Experiment gives BaH2 (Pnma) a formation enthalpy of -177 kJ/mol, or -0.6115 eV/atom (298 K). MACE-MPA-0+D3(BJ) (machine-learned potential) predicts that BaH2 [P42/mnm] has a formation energy of -0.40 eV per atom.
GGA-PBE gives In2AlP2As [P3m1] ((0001) plane strained biaxially by +3%, remaining dimensions unchanged) an energy relative to the unstrained cell of 20.20 meV/atom and a mean in-plane stress, positive in tension of 3.974 GPa.
Measurements on SiO2 (P42/mnm) find an optical gap of 8.75 eV (single crystal, 290 K, optical absorption threshold). HSE06@PBE gives SiO2 [C2] a computed smallest direct gap of 7.543 eV.
PET-OMat-S+D3(BJ) (machine-learned potential) predicts that AlB5N3Sb3 [C2] has a volume of 18.3 Å³ per atom.
Measurements on unstrained AlSb (cubic, F-43m) find an electronic permittivity of 10.2. r²SCAN predicts that B3 AlSb (+3% uniaxial strain parallel to [001]) has a mean electronic relative permittivity of 10.25.
GGA-PBEsol gives Pd6Ge2Si [P-6] a density of states within about 0.2 eV of the Fermi level of 0.222 states/eV per atom.
Measurements on Si3N4 (amorphous) find an electron mass of 0.5 m_e (film, approximate value). GGA-PBEsol gives alpha-Si3N4 [P31c] a mean electron effective mass of 0.69 electron masses.
WC gives a 2D slab of SnO a hole mass (harmonic mean over directions) of 0.921 m_e.